First-principles data

- LaCoSi (I41md, #109), on the lattice of LaPdSi: DFT-r2SCAN (remark: without LO-TO splitting) highest phonon wavenumber at q = 0 (without LO–TO splitting) 248 cm^-1
- Cu5SnSb (P4/mmm): vdW-DF3-opt1 electronic DOS in a window of about ±0.2 eV centered on the Fermi energy 0.288 states/eV per atom
- LiGaSe2 (P-4m2, #115): vdW-DF-C09 electron effective mass 0.16 m_e
- MgZnS2 (Pmmn): DFT-PBEsol V/N 16.6 Å³/atom
- SrBe2P2 (P-3m1): PET-OMAD-S+D3(BJ) (machine-learned potential) polycrystalline shear modulus in the Voigt-Reuss-Hill approximation 58.51 GPa, modulus of elasticity (Hill average) 142.8 GPa, elastic tensor component C11 171.9 GPa, elastic tensor component C12 31.36 GPa, elastic tensor component C13 44.11 GPa, elastic tensor component C33 183.4 GPa
- AlSb, -1.2% biaxial strain in the (001) plane: DFT-r2SCAN (remark: without LO-TO splitting) highest phonon wavenumber at q = 0 (without LO–TO splitting) 322 cm^-1 [lab value: unstrained AlSb (F-43m): highest zone-centre phonon = 319 cm⁻¹ (infrared reststrahlen reflectivity)]
- ordered SrS0.5Se0.5 (P4/mmm, #123): TASK calculated band gap 3.90 eV
- Ca3Mg3In2 (P-62m, #189): PET-OMAD-S (machine-learned potential) elastic tensor component C44 25.05 GPa, Poisson's ratio (Hill) 0.292, speed of sound (longitudinal, polycrystalline) 3.985 km s⁻¹, v_t (polycrystal) 2.160 km s⁻¹, Debye temperature derived from elastic moduli 234.5 K
- antiperovskite Ca3AuN: DFT-r2SCAN electronic DOS in a window of about ±0.2 eV centered on the Fermi energy 0.505 states/eV per atom
- TiPtPd2 (P4/mmm): PET-OMAD-S (machine-learned potential) polycrystalline shear modulus in the Voigt-Reuss-Hill approximation 102.6 GPa, modulus of elasticity (Hill average) 263.3 GPa, elastic tensor component C11 304.6 GPa, elastic tensor component C12 157.6 GPa, elastic tensor component C13 147.1 GPa, elastic tensor component C33 306.5 GPa
- Tl2ZrF6 (P-3m1): DFT-PBEsol V/N 17.3 Å³/atom
- 9R-ZnS (R3m): DFT-r2SCAN (remark: without LO-TO splitting) highest phonon wavenumber at q = 0 (without LO–TO splitting) 339 cm^-1 [lab value: ZnS (F-43m): highest zone-centre phonon = 276.9 cm⁻¹ (inelastic neutron scattering at room temperature)]
- In3GaAl2N6 (P3m1), -1.2% biaxial strain in the (0001) plane: r2SCAN+D3(BJ)-ATM calculated lowest direct band-gap energy E_dir 0.774 eV
- MgTlInZnF6 (F-43m, #216): PET-MAD-S 1.6 (machine-learned potential) polycrystalline shear modulus in the Voigt-Reuss-Hill approximation 35.04 GPa, modulus of elasticity (Hill average) 91.71 GPa, highest Gamma-point phonon wavenumber of the calculated cell 456.0 cm^-1, mixing enthalpy with respect to Fm-3m MgTl2ZnF6 and Fm-3m MgIn2ZnF6 -0.645 meV atom⁻¹, Poisson's ratio (Hill) 0.309, speed of sound (longitudinal, polycrystalline) 4.476 km s⁻¹
- Zr2NiGa3 (R-3m, #166): DFT-HSE06 V/N 16.2 Å³/atom
- ordered Hf2.5Ti0.5MoGa2 (Cm, #8): r2SCAN+SOC formation energy per atom -0.44 eV atom⁻¹
- Au3Cu (I4/mmm, #139): PET-MAD-S 1.6 (machine-learned potential) (remark: without LO-TO splitting) highest phonon wavenumber at q = 0 (without LO–TO splitting) 151 cm^-1
- CaZnAl (P4/nmm, #129): vdW-DF-cx V/N 22.2 Å³/atom
- cubic CaSiO3 perovskite (Pm-3m): DFT-r2SCAN formation energy per atom -3.08 eV atom⁻¹ [lab value: CaSiO3 (pseudo-wollastonite): formation enthalpy = -376.6 kcal/mol, or -3.266 eV/atom (298 K)]
- Sc3GaC (P63/mmc, #194), on the lattice of Sc3GaO: DFT-r2SCAN mean NN distance 2.358 Å, mean bond length between the C site and its 6 nearest neighbours 2.182 Å
- CuCd2InSe4 (Cm, #8), +1% biaxial strain in the (010) plane: DFT-r2SCAN a 15.83 Å, b-axis lattice constant 4.179 Å, c-axis lattice parameter 7.365 Å, mass per unit volume 5.538 g cm⁻³, mean NN distance 2.539 Å, d_min(Cd–first shell) 2.603 Å
- ordered Sc0.5In0.5WN3 (Pm, #6), -1% biaxial strain in the (100) plane: SevenNet-0 (machine-learned potential) elastic strain energy 1.152 meV atom⁻¹, average of the two in-plane principal stresses (tension taken as positive) -1.286 GPa
- ordered CaAs0.5P3.5 (P1, #1): TM V/N 23.1 Å³/atom
- NbTiC (P4/nmm): PET-MAD-S 1.6 (machine-learned potential) formation energy per atom -0.56 eV atom⁻¹